DFT results

At the LDA level, B₄N₃As (P3m1) shows a volume of 7.3 Å³/atom. At the PBEsol level, Zr₂InC MAX phase (P6₃/mmc) shows a volume of 17.9 Å³/atom. At the PBE+D3(BJ) level, In₄Te₂SeS (P3m1) (-0.5% (0001) biaxial strain) shows a volume of 30.9 Å³/atom. According to vdW-DF2, Zn₂Ta₂O₇ (C2/m) has a volume of 14.4 Å³/atom. According to PBEsol, SrBaHfSnO₆ (P4/mmm) has a volume of 13.9 Å³/atom. According to rev-vdW-DF2, Mo4Se3Te5 (Pm) has a volume of 23.5 Å³/atom. At the PBE+D3(BJ) level, W4S5Se3 (Cm) (+0.5% uniaxial strain along [001]) shows a volume of 18.4 Å³/atom. According to PET-OMat-S (machine-learned potential), AlTiCN (P4/mmm) has a volume of 9.6 Å³/atom. At the MACE-MPA-0 (machine-learned potential) level, Mg₂HgO₃ (P3̄m1) shows a volume of 11.3 Å³/atom. At the PBEsol level, PbSnO3 (P4mm) shows a volume of 13.7 Å³/atom. In the lab, PbSnO3 (Fd-3m) shows a volume of 15.39 Å³/atom (diffraction). At the PBE level, Mn₆Au₈Zn₁₅ (Fm3̄m) shows a volume of 16.3 Å³/atom. At the PBE level, Li₂NbSbO₆ (R3) shows a volume of 11.7 Å³/atom. According to MACE-MPA-0 (machine-learned potential), CuInSnO₄ (Pmc2₁) (under 7.5 GPa pressure) has a volume of 11.7 Å³/atom. At the PBE level, Zr2NbV2Re (C2/m) (+3% biaxial strain in the (010) plane) shows a volume of 18.2 Å³/atom. According to PBE, RuAuAg₂ (Pmm2) has a volume of 16.7 Å³/atom. According to LDA, PbGeF₈ (C2/m) has a volume of 12.3 Å³/atom. According to PBEsol, wurtzite AlSb (-0.75% (0001) biaxial strain) has a volume of 29.0 Å³/atom. In the lab, unstrained AlSb (F-43m) shows a volume of 28.86 Å³/atom (diffraction). According to r²SCAN, CaF2-type NiSi₂ has a volume of 13.0 Å³/atom. In experiments on it, the volume is 13.17 Å³/atom (diffraction). At the revPBE+D3(BJ) level, SiGe3 (P3m1) shows a volume of 22.1 Å³/atom. At the MACE-MPA-0+D3(BJ) (machine-learned potential) level, Ga₄Se₃S (P3m1) shows a volume of 23.9 Å³/atom. According to MACE-MPA-0 (machine-learned potential), KLaHf₂S₆ (P4/mmm) has a volume of 24.2 Å³/atom. At the PBE level, HfZr₄N₅ (C2/m) shows a volume of 12.0 Å³/atom. At the Tersoff (force field) level, Ge₉Si (R3m) (-1.5% (101̄0) biaxial strain) shows a volume of 21.8 Å³/atom. At the r²SCAN level, PbSnSe₂ (R3̄m) (under uniaxial strain of +3.6% in the [112̄0] direction) shows a volume of 28.8 Å³/atom. According to PBEsol, RuAl2 (P4/mmm) has a volume of 16.5 Å³/atom. At the PET-MAD-S 1.6 (machine-learned potential) level, TiPtSi₂ (Pmn2₁) (-2% (100) biaxial strain) shows a volume of 14.1 Å³/atom. According to PBEsol, θ-Al2O3 (C2/m) (+1.6% biaxial strain in the (001) plane) has a volume of 9.7 Å³/atom. Experimentally, unstrained Al2O3 (C2/m) has a volume of 9.37 Å³/atom (diffraction). According to r²SCAN, δ-TiH₂ (Fm3̄m) has a volume of 7.1 Å³/atom. Measurements on TiH2 (Fm-3m) find a volume of 7.42 Å³/atom (diffraction). According to PBEsol, KCu₄Se₃ (P4/mmm) (under uniaxial strain of +1.2% in the [100] direction) has a volume of 18.9 Å³/atom. At the PET-MAD-S 1.6 (machine-learned potential) level, Cd₅Se₄Te (C2/m) (under 0.5 GPa pressure) shows a volume of 23.8 Å³/atom. According to SevenNet-0+D3(BJ) (machine-learned potential), Ga₂AsSb (Pmc2₁) (under uniaxial strain of -2% in the [100] direction) has a volume of 25.4 Å³/atom. According to PBE, InGa₂AlO₆ (Cm) (+0.5% (001) biaxial strain) has a volume of 11.7 Å³/atom.